DFT results

* HfCo5NiGe6 (space group Cmm2), at 15 GPa: DFT-PBEsol volume 12 Å^3/atom
* WSeTe, two-dimensional crystal, -1% uniaxial strain in its plane, at right angles to a shortest lattice vector: hybrid DFT (HSE06) ionization potential (IP) 5.1 eV
* zinc-blende ZnSe (space group F-43m), +1.2% uniaxial strain along [110]: DFT-PBEsol harmonic mean of the directional hole effective masses 0.216 m₀, energy relative to the unstrained structure 0.713 meV per atom, uniaxial stress (tension positive) 0.928 GPa [lab value: unstrained ZnSe (zincblende, F-43m): hole mass 0.6 m_e]
* Ga3AsSb2 (space group Cc), P1 order: DFT-PBE (remark: doubtful: it includes the strain energy of another functional's geometry) relative energy vs. Imm2 ordering -1.310 meV per atom
* germanium carbide (space group P6_3mc), on the lattice of SiC: GW (G0W0 from PBEsol) calculated minimum direct energy gap 4.912 eV
* MoSTe (space group R3m), -2.4% biaxial strain in the (0001) plane: GW (G0W0 from PBE) calculated minimum direct energy gap 1.625 eV
* CaTi2O5 (space group Pmmn), at 5 GPa: DFT-PBE calculated band gap 3.0 eV
* tin disulfide, two-dimensional crystal, +4% uniaxial strain along a shortest lattice vector: DFT-PBE lowest optical-branch frequency at the BZ center (negative for an imaginary mode) 168.7 cm-1
* Nb2SSe3 (space group P3m1): DFT-PBEsol density of states within about 0.2 eV of the Fermi energy 0.913 states/eV per atom
* Ag3Al (space group Fm-3m): DFT-PBEsol volume 16 Å^3/atom
* WMoSi4 (space group C2/m): DFT-PBE distance from tungsten to the closest atom in its first coordination shell 2.628 Å, distance from tungsten to the furthest atom in its first coordination sphere 2.637 Å
* LiAlS2 (space group P3m1), -3% biaxial strain in the (0001) plane: PET-OMat-S (machine-learned potential) (remark: without LO-TO splitting) top zone-centre optical mode 565 cm-1
* titanium ditelluride, two-dimensional crystal, +2.4% biaxial strain in its plane: DFT (LDA) density of states within about 0.2 eV of the Fermi energy 0.472 states/eV per atom, energy relative to the unstrained structure 6.801 meV per atom, avg. in-plane σ_2D (tension > 0) 1.413 N/m
* wurtzite cadmium sulfide (space group P6_3mc), +2% biaxial strain in the (0001) plane: DFT-PBEsol (remark: without LO-TO splitting) top zone-centre optical mode 288 cm-1 [lab value: CdS (F-43m): highest zone-centre phonon 246 cm⁻¹ (film, 4.1 nm, 100 K, in situ resonant Raman)]
* TiMo2NbO8 (space group Immm): DFT-PBEsol density of states within about 0.4 eV of the Fermi energy 0.420 states/eV per atom
* InAlP2 (space group P-4m2), -0.5% uniaxial strain along [001]: DFT-PBEsol (remark: without LO-TO splitting) top zone-centre optical mode 414 cm-1